HgMg2O3 [R-3m, no. 166] / SevenNet-0 (machine-learned potential) / cell volume per atom: 12.3 Å^3/atom
SnGaV4C2 [P-6m2, no. 187] / DFT (LDA) / DOS near EF (about ±0.2 eV): 0.597 states/eV per atom
RhNaO2 [R3m, no. 160] / DFT-PBEsol / computed Eg: 1.11 eV; vs experiment: RhNaO2 (R-3m): band gap = 1.8 eV (298 K, UV-vis diffuse reflectance)
zincblende InSb / BEEF-vdW / cell volume per atom: 37.4 Å^3/atom; vs experiment: volume = 33.85 Å³/atom (diffraction)
CuPtS2 [Pmna, no. 53] / PET-OMAD-S (machine-learned potential) / shear modulus (VRH average): 18.46 GPa / VRH-averaged elastic modulus E: 51.99 GPa / Voigt-Reuss-Hill Poisson ratio ν_VRH: 0.408 / speed of sound (longitudinal, polycrystalline): 3.969 km/s / polycrystalline shear wave velocity: 1.562 km/s / elastic Debye temperature θD: 202.2 K
RbNa2H3 [Immm] / DFT-r2SCAN / cell volume per atom: 18.3 Å^3/atom
Zn3CdS3Te [P3m1, no. 156], 2 GPa / DFT-r2SCAN (remark: without LO-TO splitting) / top zone-centre optical mode: 345 cm-1
Y2Pt2Ag [Immm] / DFT-HSE06 / computed Eg: 0.00 eV
CoTa4Si [I422, no. 97] / HSE03+SOC / DOS near EF (about ±0.2 eV): 0.727 states/eV per atom
MgHgS2 [P3m1], +2.25% uniaxial strain along [1-100] / r2SCAN+D3(BJ) / cell volume per atom: 24.1 Å^3/atom
MgTe [R-3m, no. 166], -3% uniaxial strain parallel to [11-20] / DFT (LDA) / computed smallest valence-to-conduction band gap at the same k-point: 2.043 eV; vs experiment: unstrained MgTe (F-43m): band gap = 3.6 eV
L12 Mn3Ge [Pm-3m, no. 221], biaxially strained by +2% in the (001) plane / DFT-PBEsol / magnetic moment: 1.26 μ_B/atom; vs experiment: unstrained Mn3Ge (D0_22, I4/mmm): saturation moment per atom = 0.23 μB (298 K, composition Mn3.4Ge)
BaAs3 [C2/m], +1.6% biaxial strain in the (001) plane / HSE12s+SOC (remark: doubtful) / computed Eg: 0.22 eV
BeO [F-43m, no. 216], biaxially strained by +1.5% in the (001) plane / DFT-PBEsol / computed smallest valence-to-conduction band gap at the same k-point: 7.163 eV; vs experiment: unstrained BeO (wurtzite, P63mc): band gap = 10.6 eV
In2AlPd9 [Immm, no. 71], biaxially strained by +0.8% in the (001) plane / r2SCAN+SOC / computed Eg: 0.00 eV
AlGa3PAs3 [Pmm2, no. 25], under biaxial strain of +3% in the (001) plane, other dimensions fixed / DFT-r2SCAN / total energy per atom referenced to zero strain: 20.53 meV atom⁻¹ / avg. in-plane stress (+ = tension): 4.634 GPa
KTl2Br3 [Immm] / DFT (LDA) / cell volume per atom: 33.2 Å^3/atom
ZnNiTe [F-43m, no. 216] / DFT-r2SCAN (remark: without LO-TO splitting) / top zone-centre optical mode: 160 cm-1
Hf2ZrS2Se4 [C2, no. 5] / r2SCAN+rVV10 (remark: without LO-TO splitting) / top zone-centre optical mode: 305 cm-1
In2GaP2Bi [Cm, no. 8] / r2SCAN+SOC (remark: doubtful: it includes the strain energy of another functional's geometry) / heat of formation: -0.22 eV atom⁻¹
GaCoGe [F-43m, no. 216] / DFT-r2SCAN / lowest Γ-point phonon frequency excluding acoustic modes (imaginary reported as negative): 179.6 cm-1
MgCaTe2 [R-3m, no. 166] / DFT-r2SCAN / hole effective mass (harmonic mean over directions): 0.368 m_0 / shear modulus (VRH average): 27.16 GPa / VRH-averaged elastic modulus E: 67.81 GPa / C11: 79.10 GPa / C12: 27.17 GPa
MgCdZn2Se4 [R3m] / DFT-r2SCAN / hole effective mass (harmonic mean over directions): 0.407 m_0
IrPtSi [F-43m, no. 216] / WC / computed Eg: 0.00 eV
PoO2 [Fm-3m, no. 225], biaxially strained by +1% in the (001) plane / SOGGA / lowest Γ-point phonon frequency excluding acoustic modes (imaginary reported as negative): 117.5 cm-1
ThCdK2Te3S [Pm, no. 6] / DFT-PBEsol / εs: 11.9
CdI2-type SiS2 [P-3m1], +3% biaxial strain in the (0001) plane / HSE06+D3 (remark: without LO-TO splitting) / top zone-centre optical mode: 560 cm-1; vs experiment: unstrained SiS2 (bulk chain structure of edge-sharing tetrahedra, Ibam): highest zone-centre phonon = 630 cm⁻¹ (Raman)
TiZr3S8 [R-3m, no. 166], 4 GPa / r2SCAN+D3(BJ) / a: 7.119 Å / unit-cell edge length c: 16.84 Å / D_calc: 3.896 g cm⁻³ / ⟨dNN⟩: 2.470 Å / shortest Zr–neighbor distance in the first coordination shell: 2.522 Å / longest Zr bond length in the first coordination shell: 2.535 Å
ZrNi2Cd3 [P6/mmm] / DFT (LDA) / heat of formation: 0.06 eV atom⁻¹
CuAg2Mo2 [I4mm, no. 107], 4 GPa / EAM (force field) (remark: doubtful: it relaxed to a cell whose proportions differ from the given one's by over 8%; without LO-TO splitting) / top zone-centre optical mode: 218 cm-1
TiHfOS [R3m, no. 160] / DFT-r2SCAN / (ρλ)_ab: 11.48 10⁻¹⁶ Ω m² / ρλ along the c-axis: 19.50 10⁻¹⁶ Ω m²
Ga4Al3NAs6 [R3m] / PET-MAD-S 1.6 (machine-learned potential) / heat of formation: -0.43 eV atom⁻¹